Simulation summary

LiAs3O8 (#15) / HSE06 / computed minimum vertical gap between the valence and conduction bands: 3.33 eV / computed Eg^SOC: 3.33 eV
Gd4Y12O23 (#1) / HSE06 / computed minimum vertical gap between the valence and conduction bands: 1.81 eV / computed Eg^SOC: 1.71 eV
cadmium tellurate (#60) / HSE06 / computed minimum vertical gap between the valence and conduction bands: 2.91 eV / computed Eg^SOC: 2.75 eV
LiCuAl2S4 (#82) / HSE06 / computed minimum vertical gap between the valence and conduction bands: 3.62 eV
Rb3CuO2 (P41212) / HSE06 / computed minimum vertical gap between the valence and conduction bands: 3.07 eV / computed Eg^SOC: 3.07 eV
CdZnBe2O4 (Pc) / HSE06 / computed minimum vertical gap between the valence and conduction bands: 3.81 eV
germanium selenide (#59) / HSE06 / computed minimum vertical gap between the valence and conduction bands: 1.05 eV / computed Eg^SOC: 0.81 eV [expt.: GeSe (Pnma): band gap 1.0 eV (single crystal, optical absorption); GeSe (orthorhombic layered, Pnma): smallest direct gap 1.21 eV (300 K, photoreflectance)]
CsLi2TlSiO4 (#46) / r²SCAN+rVV10 / computed minimum vertical gap between the valence and conduction bands: 3.43 eV
nickel selenite (#62) / r²SCAN+U / computed minimum vertical gap between the valence and conduction bands: 3.41 eV
Rb2PdSi5S12 (P4/n) / HSE06 / computed minimum vertical gap between the valence and conduction bands: 2.70 eV
Na3Ga3W2O12 (Ia-3d) / HSE06 / computed minimum vertical gap between the valence and conduction bands: 4.22 eV
sodium metasilicate (#36) / HSE06 / computed minimum vertical gap between the valence and conduction bands: 5.79 eV
CsLiO (#129) / optB86b-vdW / computed minimum vertical gap between the valence and conduction bands: 2.19 eV
Li2TlMgSbSe4 (R3m) / HSE06 / computed minimum vertical gap between the valence and conduction bands: 1.02 eV
Cs3Ca2F7 (#139) / HSE06 / computed minimum vertical gap between the valence and conduction bands: 8.59 eV
NaLa2CoO6 (#14) / HSE06 / computed minimum vertical gap between the valence and conduction bands: 2.23 eV
Li3ScCl6 (P63/mcm) / HSE06 / computed minimum vertical gap between the valence and conduction bands: 4.77 eV
Ti3GeO8 (#12) / HSE06 / computed minimum vertical gap between the valence and conduction bands: 4.39 eV / computed Eg^SOC: 4.08 eV / volumetric mass density: 4.30 g/cm3 / energy relative to competing phases: 21 meV atom⁻¹
(COS)2(CO2)9 (Pc) / HSE06 / computed minimum vertical gap between the valence and conduction bands: 5.44 eV
ordered Hg0.75Zn0.25Se (#121) / HSE06 / computed minimum vertical gap between the valence and conduction bands: 0.35 eV / computed Eg^SOC: 0.22 eV / volumetric mass density: 7.37 g/cm3 / energy relative to competing phases: 7 meV atom⁻¹
MgBeSi2As4 (I-4) / HSE06 / computed minimum vertical gap between the valence and conduction bands: 1.79 eV
ordered In0.75Al0.25As (#215) / HSE06+D3 / computed minimum vertical gap between the valence and conduction bands: 1.23 eV / computed Eg^SOC: 1.11 eV / volumetric mass density: 5.38 g/cm3 / energy relative to competing phases: 9 meV atom⁻¹
strontium zinc oxide (#62) / HSEsol / computed minimum vertical gap between the valence and conduction bands: 3.92 eV / computed Eg^SOC: 3.91 eV / volumetric mass density: 5.75 g/cm3 / energy relative to competing phases: -10 meV atom⁻¹ [expt.: SrZnO2 (Pnma): band gap 3.95 eV (nanostructure, optical absorption edge)]
BiP9 (#11) / HSE06 / computed minimum vertical gap between the valence and conduction bands: 2.14 eV / computed Eg^SOC: 1.91 eV / volumetric mass density: 3.01 g/cm3
Ti2GeO6 (#58) / HSE06 / computed minimum vertical gap between the valence and conduction bands: 3.33 eV / volumetric mass density: 4.89 g/cm3 / energy relative to competing phases: 25 meV atom⁻¹
LuYMg2O4F2 (#160) / HSE06+D3 / computed minimum vertical gap between the valence and conduction bands: 5.32 eV / volumetric mass density: 5.54 g/cm3
KYSiS4 (#4) / HSE06 / computed minimum vertical gap between the valence and conduction bands: 3.88 eV / computed Eg^SOC: 3.81 eV
Cu2Ga4O7 (C2/m) / r²SCAN+U / computed minimum vertical gap between the valence and conduction bands: 1.53 eV
TlCu2PSe3 (P213) / HSE06 / computed minimum vertical gap between the valence and conduction bands: 1.84 eV
ordered Mg0.4Cd0.6Te0.2S0.8 (#119) / r²SCAN+rVV10 / computed minimum vertical gap between the valence and conduction bands: 1.47 eV
Tm2O2(CN2) (#164) / HSE06 (remark: 4f levels left out) / computed minimum vertical gap between the valence and conduction bands: 5.29 eV
KNaMgGeO4 (#82) / HSE06 / computed minimum vertical gap between the valence and conduction bands: 5.38 eV / volumetric mass density: 3.26 g/cm3 / energy relative to competing phases: 16 meV atom⁻¹